Simulation summary

B2 HfRu in Pm-3m | optB88-vdW | volume 17.1 Å³ per atom [lab value: volume = 16.90 Å³/atom (diffraction)]
tetragonal ordered SrZr0.5Ti0.5O3 in I4/m, tetragonal, at 6 GPa | rigid-ion Morse (force field) | volume 12.7 Å³ per atom
tetragonal MgAlCH in P4/mmm, tetragonal, -1.5% uniaxial strain along [110] | RPBE | volume 10.3 Å³ per atom
cubic YTiO3 in Pm-3m, cubic | CHGNet 0.3.0 (machine-learned potential) | volume 11.8 Å³ per atom [lab value: YTiO3 (Pnma): volume = 11.55 Å³/atom (293 K, diffraction)]
monoclinic ordered CoGe0.25Si0.75 in P2_1, monoclinic, at 10 GPa | SevenNet-0 (machine-learned potential) | volume 10.7 Å³ per atom
gallium nitride (GaN), at 4 GPa | PW91 | volume 11.9 Å³ per atom [lab value: GaN (P63mc) at ambient pressure: volume = 11.52 Å³/atom (diffraction)]
LiLuO2 in I41/amd | SevenNet-0+D3(BJ) (machine-learned potential) | volume 11.4 Å³ per atom
tetragonal ordered Si1.5Ge0.5C in I-4m2, tetragonal, +1.6% uniaxial strain along [110] | DFT (PBEsol) | volume 13.2 Å³ per atom